Simulation summary

ordered HfS0.5SeTe0.5 (space group #156) by r2SCAN+D3(BJ) → heat of formation -1.5 eV per atom
H6Mg2Sr (space group #123), P = 12 GPa by r2SCAN meta-GGA (remark: without LO-TO splitting) → highest-frequency Γ mode without LO–TO splitting 2250 cm-1
WO3 (space group Pbcm), +0.75% uniaxial strain along [100] by r2SCAN meta-GGA → volume 14 Å³/atom [observed: unstrained WO3 (P21/c): volume = 13.22 Å³/atom (diffraction)]
FeSi (space group Pm-3m), +2% biaxial strain in the (110) plane, other dimensions held by DFT-LDA → lowest ω_opt(Γ) (< 0 if imaginary) 273.8 cm-1
As2Ge2Te5 (space group #164) by B1WC → calculated lowest direct band-gap energy E_dir 0.992 eV
IrPtTaZn (space group #119) by HSE06 hybrid DFT (remark: without LO-TO splitting) → highest-frequency Γ mode without LO–TO splitting 206 cm-1
ZnHfN2 (space group I41/amd) by DFT-LDA → m_h* (harmonic average over directions) 0.543 m_e, G_Hill 115.3 GPa, modulus of elasticity (Hill average) 296.3 GPa, structural energy difference relative to the P3m1 form 37.87 meV/atom, Poisson's ratio (Hill) 0.285
N2OSr3Zn (space group #123) by revTPSS → calculated lowest direct band-gap energy E_dir 0.967 eV
Mo5Nb4Ta2W (space group #139) by DFT (PBEsol) → polycrystalline longitudinal sound velocity 5.500 km/s, polycrystalline transverse sound velocity 2.727 km/s, Debye temperature from elastic constants 359.2 K
ordered Cd0.25Zn0.75Se0.75Te0.25 (space group #25) by HSE06 hybrid DFT → heat of formation -0.8 eV per atom
Ca2NPSr (space group #123) by HSE06 hybrid DFT (remark: without LO-TO splitting) → highest-frequency Γ mode without LO–TO splitting 358 cm-1
Mo2RuTi2 (space group #139) by r2SCAN meta-GGA → cell parameter a 3.106 Å, unit-cell edge length c 15.71 Å, mass per unit volume 8.516 g cm⁻³, avg. NN distance r_NN 2.660 Å
YScP2 (space group R-3m) by PET-OMAD-S (machine-learned potential) → heat of formation -1.6 eV per atom
chalcopyrite BCuSe2, (100)-plane biaxial strain: -3% by r2SCAN meta-GGA (remark: without LO-TO splitting) → highest-frequency Γ mode without LO–TO splitting 605 cm-1
Hf2Sb3Sn (space group #115) by HISS → volume 23 Å³/atom
NaCuGaBO4 (space group I-4), on the lattice of CuAgGaBO4 by r2SCAN meta-GGA (remark: without LO-TO splitting) → highest-frequency Γ mode without LO–TO splitting 840 cm-1
BeGeNa2S4 (space group #82) by r2SCAN meta-GGA → m_h* (harmonic average over directions) 0.666 m_e, maximum phonon frequency at Γ (simulation cell) 528.3 cm-1
Ta3VCr8 (space group P-4m2) by DFT (PBEsol) → C33 350.3 GPa, C44 88.54 GPa, Poisson's ratio (Hill) 0.358, polycrystalline longitudinal sound velocity 5.849 km/s, polycrystalline transverse sound velocity 2.753 km/s, Debye temperature from elastic constants 391.1 K
MgPb3S2Se2 (space group #160) by DFT-LDA (remark: doubtful: it includes the strain energy of another functional's geometry) → heat of formation -0.7 eV per atom
GeMoN4Na2 (space group #82), uniaxially strained by +1.6% along [001] by DFT (PBEsol) → volume 14 Å³/atom
LiNa2Pb (space group #216) by DFT-LDA → bulk modulus K 23 GPa
BaAu2As2 (space group P21/m) by DFT (PBEsol) → lowest ω_opt(Γ) (< 0 if imaginary) 43.34 cm-1
Al5N4As (space group I-4m2) by HSE12s → DOS near E_F (about ±0.2 eV) 0.089 states/eV per atom
Ag2CaIn (space group #123) by DFT (PBEsol) → C33 74.34 GPa, C44 26.68 GPa, isotropically averaged Drude plasma energy 6.997 eV, Drude plasma frequency for light polarized in the basal plane 6.357 eV, Drude plasma frequency for light polarized along c 8.126 eV, directionally averaged resistivity–mean free path product 9.932 10⁻¹⁶ Ω m²